Calculated properties

- tetragonal Ni3Pd (space group I4/mmm): r2SCAN+rVV10 net magnetic moment μ 0.67 Bohr magnetons per atom [measured: Ni0.75Pd0.25 (alloy, Fm-3m): saturation moment per atom 0.59 μB]
- hexagonal ZrGe2 (space group P6222): hybrid DFT (HSE06) (remark: doubtful: it includes the strain energy of another functional's geometry) E_f -0.56 eV per atom
- hexagonal TlY2CsTe4 (space group P-6m2), +2.4% biaxial strain parallel to (0001): PET-OMat-S (machine-learned potential) volume 38.8 Å^3/atom
- TiSn3S7Se (space group R3m), +2% uniaxial strain along [0001]: GW (G0W0@HSE06) computed E_g^dir 1.697 eV
- tetragonal BiSnAg (space group I4mm): rev-vdW-DF2 DOS within ~0.2 eV of E_F 0.434 states/eV per atom
- tetragonal ordered Mg0.25Cd0.25Zn0.5Se (space group I-42m): MACE-MPA-0 (machine-learned potential) G_H 19.14 GPa, E_Hill 50.70 GPa, C11 60.98 GPa, C12 40.36 GPa, C13 41.40 GPa, C33 66.03 GPa
- trigonal MoNb3Hf2C4 (space group P3m1), in the unit cell of Ti2Nb3MoC4: DFT (r2SCAN) DOS within ~0.2 eV of E_F 0.603 states/eV per atom
- monoclinic S (space group C2/c), P = 2 GPa: r2SCAN+D3(BJ) electron effective mass m* 0.65 m0
- RuBi2 (space group Fm-3m): SCAN E_f 0.29 eV per atom
- TiCuAgF8 (space group P3m1), at 16 GPa: DFT (r2SCAN) volume 11.3 Å^3/atom
- monoclinic ordered KInS1.5Te0.5 (space group C2): AM05 volume 32.3 Å^3/atom
- monoclinic SrCF (space group C2/m), -3% biaxial strain parallel to (001): G0W0+BSE E_b^exc of the direct-exciton ground state 1.480 eV, energy of the lowest optically active exciton 5.752 eV, index of refraction at 589 nm (excitons included) 1.690
- Y2IrCu3 (space group R-3m): hybrid DFT (HSE06) DOS within ~0.2 eV of E_F 0.457 states/eV per atom
- tetragonal Al2CaS4 (space group I422), +0.8% axial strain in the [100] direction: HSEsol electron effective mass m* 0.45 m0
- CdHgSe2 (space group P4/mmm): DFT (r2SCAN) DOS within ~0.2 eV of E_F 0.305 states/eV per atom, mean carrier speed at the Fermi energy 5.415 10⁵ m/s, G_H 25.12 GPa, E_Hill 67.15 GPa, C11 102.6 GPa, C12 51.05 GPa
- tetragonal TiCs3F6 (space group I4/mmm): PBEsol+SOC maximum spin magnetic moment on a single atom 0.886 Bohr magnetons, largest absolute orbital contribution to an atom's magnetic moment 0.352 Bohr magnetons
- monoclinic Al3InBP5 (space group Cm): hybrid DFT (HSE06) avg. 1NN shell distance (P site) 2.281 angstrom
- CsHS (space group P21/m): HSE06+BSE E_b^exc of the direct-exciton ground state 1.288 eV, energy of the lowest optically active exciton 2.919 eV, index of refraction at 589 nm (excitons included) 1.896
- monoclinic Ti2MgN (space group C2/m), in the unit cell of MgZr2N: DFT (r2SCAN) ⟨d_NN⟩ 2.422 angstrom, Ti-site bond length averaged over the 3 nearest neighbours 2.156 angstrom
- orthorhombic BN (space group Fmm2): r2SCAN+rVV10 volume 8.9 Å^3/atom [measured: BN (F-43m): volume 5.91 Å³/atom (diffraction)]
- rhombohedral Na3LaSe3 (space group R-3): DFT-PBEsol E_f -1.37 eV per atom
- orthorhombic BiSc5Se4 (space group Immm), +1% biaxial strain parallel to (001): SCAN+rVV10 DOS within ~0.2 eV of E_F 0.557 states/eV per atom
- cubic Fr2TeCl6 (space group Fm-3m), +2.4% biaxial strain in (110), no Poisson relaxation: hybrid DFT (HSE06) computed E_g^dir 3.765 eV, median optical transition energy 8.894 eV
- orthorhombic MgCa2O3 (space group Immm): rigid-ion Morse (force field) G_H 69.21 GPa, E_Hill 176.0 GPa, ν_VRH 0.271, longitudinal acoustic velocity (polycrystalline average) 8.030 km/s, shear sound speed (polycrystalline) 4.499 km/s, elastic Debye temperature θ_D 645.1 K